Calculated properties

rev-vdW-DF2 gives La₄AsPBr₄ (space group C2/m) a computed band gap of 0.00 eV.
r²SCAN gives the Au-Sn compound AuSn (space group Pnma) a computed band gap of 0.00 eV. As measured, AuSn (B8_1, P63/mmc) has a band gap of 0 eV (a metal, no gap).
r²SCAN+SOC predicts that Ga₂AlBN₄ (space group P3m1) has a computed band gap of 3.34 eV.
HSE predicts that 4H-Ag (space group P6₃/mmc) (+2.4% strain along [112̄0], no Poisson relaxation) has a computed band gap of 0.00 eV. When unstrained Ag (Fm-3m) is measured, the band gap is 0 eV (a metal, no gap).
HSE predicts that the Y-Ni-Li-Al compound Y₃NiLi₂Al₃ (space group P6̄2m) has a computed band gap of 0.00 eV.
HSE06+D3 gives As₂Se₃ (space group R3̄m) ((0001) in-plane biaxial strain of +3.6%, no out-of-plane cell relaxation) a computed band gap of 0.62 eV. Experimentally, unstrained As2Se3 (amorphous) has an optical gap of 1.7 eV (optical absorption edge).
SCAN+rVV10 gives Li₂GeSeTe (space group P2₁/m) a computed band gap of 1.16 eV.
HSE12s predicts that the yttrium cobalt germanide YCoGe (space group P4/nmm) has a computed band gap of 0.00 eV. In experiments on YCoGe (Pnma), the band gap is 0 eV (a metal, no gap).
HSE predicts that the lanthanum yttrium lutetium oxide La₂YLuO₆ (space group P2₁/c) has a computed band gap of 6.39 eV.
HSE gives W₆PbGe₂P₃ (space group Cmm2) a computed band gap of 0.00 eV.
N12-SX predicts that Y2AlInO6 (space group Cm) (-3% biaxial strain in the (100) plane) has a computed band gap of 4.78 eV.
r²SCAN predicts that the barium aluminum gallium selenide BaAlGaSe₄ (space group Ama2) (under uniaxial strain of +3% in the [001] direction) has a computed band gap of 2.78 eV.
HSE gives Cd2ZnSeTe2 (space group I-4m2) (on the lattice of Hg2ZnSeTe2) a computed band gap of 1.47 eV.
GGA-PBEsol predicts that zinc-blende CdSe (space group F4̄3m) has a computed band gap of 0.44 eV. In the lab, it shows a band gap of 1.7 eV (sphalerite, 300 K, direct).
HSE gives the cesium rubidium magnesium chloride CsRb₂MgCl₅ (space group Immm) (at the lattice parameters of CsRb₂MgBr₅) a computed band gap of 5.45 eV.
r²SCAN0 predicts that BeCd5Te6 (space group R3) has a computed band gap of 2.77 eV.